Sr-Mg-In compound SrMgIn3 in I-4m2, #119, (100) surface plane, 7.0 Å film; DFT-PBEsol; surface energy σ: 0.79 J m⁻²
ruthenium monoboride (RuB) in I41md, #109, (110) surface plane, 9.0 Å film; rMS-RPBEl; electronic DOS in a window of about ±0.2 eV centered on the Fermi energy: 0.691 states/eV per atom
Sn3Sb2As in I4/mmm, #139; DFT (LDA); electronic DOS in a window of about ±0.4 eV centered on the Fermi energy: 0.472 states/eV per atom
Ta2S5 in C2/c; DFT (LDA); theoretical band gap: 0.35 eV
chromium(III) oxychloride (CrOCl), N substitutional on O (NO) in a sheet, 12.5% N; DFT-r2SCAN (remark: doubtful); E_vac − E_VBM: 6.55 eV
rutile titania; PET-OMat-S (machine-learned potential); cell volume per atom: 10.7 Å³ per atom [experiment: volume = 10.40 Å³/atom (diffraction)]
YSc4AlN6 (yttrium scandium aluminum nitride) in P2/m, #10; SG4; theoretical HOMO-LUMO gap: 0.022 eV
CaCu4P2 in P2/m; DFT-r2SCAN; electronic DOS in a window of about ±0.4 eV centered on the Fermi energy: 0.244 states/eV per atom
La4SnSbSe2 in P2/m, #10, neutral La vacancy (VLa) (next to 1 Sb, 3 Se and 2 Sn), 32-atom cell; DFT (LDA); electronic DOS in a window of about ±0.4 eV centered on the Fermi energy: 0.386 states/eV per atom
Sc-Hf-Mo compound ScHfMo4 in F-43m, #216, W substitutional on Mo (WMo), 1 in 16; BLYP; electronic DOS in a window of about ±0.4 eV centered on the Fermi energy: 0.836 states/eV per atom
Cu-Au-Sn compound CuAuSn in I4/mmm, #139, (100) surface plane, 8.2 Å film; DFT-PBEsol; theoretical band gap: 0.00 eV
L12 PtCu3, Re substitutional on Cu (ReCu), 1 in 24; r2SCAN+SOC; electronic DOS in a window of about ±0.4 eV centered on the Fermi energy: 0.412 states/eV per atom